CrCl3 (P3212): theory against experiment

Volume: calculated: rev-vdW-DF2 23.55 Å³/atom | measured: 22.60 Å³/atom (diffraction)
Lattice constant a: calculated: rVV10 6.005 Å; rev-vdW-DF2 5.941 Å | measured: 6 Å (hexagonal CrCl3 type); 6.01 Å (CrCl3 type (D0_4))
Lattice constant c: calculated: rev-vdW-DF2 18.48 Å | measured: 17.3 Å (hexagonal CrCl3 type)